{"formula": "InAgCa", "sg": "I4/mmm", "xc": "PBEsol", "atomic volume [Å³ per atom]": 25.3}
{"formula": "distrontium cuprate", "sg": "Immm", "xc": "LDA", "DOS within ~0.2 eV of E_F [states/eV per atom]": 0.113}
{"formula": "CuSrGe", "sg": "P-6m2", "xc": "r2SCAN+SOC", "atomic volume [Å³ per atom]": 23.4}
{"formula": "bismuth sulfobromide", "sg": "P6_3mc", "xc": "r2SCAN+D3(BJ)", "atomic volume [Å³ per atom]": 29.9, "experiment": "BiSBr (Pnma): volume = 26.00 Å³/atom (diffraction)"}